Computed values

At the r2SCAN meta-GGA level, tetragonal LuZrSn (P4/nmm, tetragonal) shows a modulus of rigidity of 40 GPa and an E of 104 GPa.

At the r2SCAN meta-GGA level, orthorhombic thorium monosilicide (Cmcm, orthorhombic) shows an average volume per atom of 24.4 A^3/atom. Measurements on ThSi (Pnma) find a volume of 24.08 Å³/atom (diffraction).

At the r2SCAN meta-GGA level, monoclinic AgPd$_{3}$S$_{4}$ (P2/m, monoclinic) shows a theoretical energy gap of 0.00 eV.

At the DFT (PBEsol) level, the orthorhombic Pt$_{4}$CuAl (111) surface (Cmmm, orthorhombic) shows a surface formation energy of 2.10 J m-2.